Simulation summary

At the r2SCAN level, Zr2SeS [Imm2] (on the lattice of Ti2SeS) shows a density of states within about 0.2 eV of the Fermi level of 0.088 states/eV per atom.
According to PBEsol, fluorite-type lutetium dihydride [Fm-3m] (-3% biaxial strain in the (001) plane, other dimensions held) has a lowest optical phonon at the zone centre (negative if imaginary) of 1078 cm⁻¹.
At the PBE level, NbTi [Pm-3m] shows a volume of 17.5 Å³ per atom.
According to PBEsol, triiron phosphide [I-4] (-0.5% uniaxial strain along [001]) has a volume of 10.7 Å³ per atom.
At the PBE level, LaNO4 [I41/amd] shows a computed smallest direct gap of 3.405 eV.
According to HSE06, tetragonal strontium titanium trioxide has a computed band gap of 3.35 eV. In experiments on SrTiO3 (I4/mcm), the band gap is 3.22 eV (perovskite, single crystal, 8 K, photoluminescence).
At the RPBE level, PbSi2 [Cm] shows a computed band gap of 0.00 eV.
According to revTPSS, intermetallic Fe3Co2Pt [P2/m] has a density of states within about 0.2 eV of the Fermi level of 0.658 states/eV per atom, a spin polarisation near the Fermi level of -50.72 % and a largest spin moment on one atom of 2.793 μB.
At the PBEsol level, SbB3O6 [C2] (remark: doubtful) shows a lattice constant a of 7.089 Å and a lattice constant b of 5.067 Å.
According to PBEsol, the palladium cobalt selenide PdCoSe2 [R-3m] (remark: doubtful: it includes the strain energy of another functional's geometry) has a formation energy of -0.15 eV per atom.
At the PBEsol level, scandium monoarsenide [P63/mmc] (started as NiAs type) shows a density of 4.866 g/cm³, a mean distance to the nearest neighbour of 2.737 Å, a lattice constant a of 3.800 Å, a lattice constant c of 6.542 Å and a shortest distance from Sc to another atom of 2.737 Å.
At the rigid-ion Morse (force field) level, the barium zirconium titanium oxide Ba2ZrTiO6 [Fm-3m] shows a volume of 13.7 Å³ per atom.
At the PBE level, hexagonal delafossite copper scandium oxide shows a density of 4.479 g/cm³, a mean distance to the nearest neighbour of 1.912 Å, a lattice constant a of 3.244 Å, a lattice constant c of 11.43 Å and a mean distance from the Sc site to its 6 nearest neighbours of 2.132 Å. Experimentally, it has a = 3.218, c = 11.405 Å (250 K, diffraction).
According to PET-OMat-S (machine-learned potential), the calcium lanthanum tin oxide CaLa2SnO6 [R-3] (at 3 GPa) has a volume of 14.6 Å³ per atom.
At the PBE level, NaCrO2 [C2/m] shows a lattice constant a of 5.130 Å, a lattice constant b of 3.016 Å, a lattice constant c of 5.650 Å, a density of 4.274 g/cm³, a mean distance to the nearest neighbour of 2.110 Å and a β of the conventional cell of 108.0 °.
According to r2SCAN, the tin germanide Sn7Ge [P-43m] (+1.5% biaxial strain in the (110) plane, other dimensions held) has a computed band gap of 0.00 eV.